Computed values

compound, space group, system, expt., functional, remark, result
BAl3Sb2As2, No. 38, -, -, PBE+D4, -, formation energy 0.02 eV/atom
rock-salt KBr, No. 225, pressurized to 3 GPa, KBr (Fm-3m) at ambient pressure: volume 35.94 Å³/atom (diffraction), DFT-LDA, -, volume 28.8 Å³/atom
WGe2, No. 139, -, -, DFT (PBEsol), -, theoretical band gap 0.00 eV
LiMgHBr2, P2/m, -, -, PBE+U, -, mean electron effective mass 0.53 m_e
CuAlTi2O6, No. 146, (0001)-plane biaxial strain: -2.25%, -, r2SCAN meta-GGA, doubtful, hole mass (harmonic mean over directions) 4.002 m_e
t-ZrO2, -, uniaxial strain ε = -1.6% along [100], unstrained ZrO2 (P42/nmc): volume 11.13 Å³/atom (diffraction), PET-OMAD-S (machine-learned potential), -, volume 11.0 Å³/atom
wurtzite AlAs, No. 186, -, AlAs (F-43m): volume 22.67 Å³/atom (diffraction), PBEsol+D3(BJ), -, volume 22.7 Å³/atom
cubic InN, -, (001)-plane biaxial strain: -3%, "InN (F-43m): highest zone-centre phonon 457 cm⁻¹ (film, Raman scattering)", GFN1-xTB (tight binding), without LO-TO splitting, highest zone-center phonon frequency 438 cm-1
Ru3Al, No. 71, -, -, PET-MAD-S 1.6 (machine-learned potential), -, volume 13.5 Å³/atom
AgTe2Se, I4/mmm, "-4.5% uniaxial strain along [001], other dimensions held", -, DFT (PBEsol), -, theoretical band gap 0.00 eV
wurtzite AlP, -, -, -, DFT (PBE), -, lowest optical phonon at the zone centre (negative if imaginary) 105.3 cm⁻¹
SrAl2TiO6, No. 155, -, -, r2SCAN meta-GGA, -, theoretical band gap 2.12 eV
PbZrO3, No. 38, (010)-plane biaxial strain: -1.6%, -, HSE06@PBE, -, theoretical smallest direct gap 3.997 eV
YGaAl2N4, No. 156, -, -, rSCAN, -, hole mass (harmonic mean over directions) 0.806 m_e
Hf3VSe8, -, "2D form, strained -0.8% along both in-plane axes", -, revPBE, doubtful, theoretical band gap 0.00 eV
wurtzite ZnSe, No. 186, "+1.5% biaxial strain in (0001), no Poisson relaxation", unstrained ZnSe (F-43m): hole mass 0.6 m_e (density-of-states), DFT-LDA, -, hole mass (harmonic mean over directions) 0.208 m_e
WRe2, No. 164, -, -, MACE-MPA-0 (machine-learned potential), -, volume 15.6 Å³/atom
fluorite-type MgF2, -, -, MgF2 (P42/mnm): band gap 12.4 eV (reflectance), HSE06 hybrid DFT, -, theoretical smallest direct gap 9.035 eV
Sr2CrVO6, P4/mmm, -, -, DFT (PBEsol), not the ground state, volume 11.0 Å³/atom
TaSbO5, No. 51, -, -, DFT (PBEsol), -, formation energy -2.10 eV/atom
Au2In, No. 194, -, -, PET-OMat-S (machine-learned potential), -, volume 19.8 Å³/atom
PbSnSb2, No. 160, -, -, MACE-MPA-0 (machine-learned potential), -, lowest optical phonon at the zone centre (negative if imaginary) 25.52 cm⁻¹
PbHfSi2O8, Imm2, -, -, HSE06@PBE, -, theoretical band gap 3.18 eV
HfZrS4, No. 59, -, -, DFT (PBE), -, theoretical band gap 0.80 eV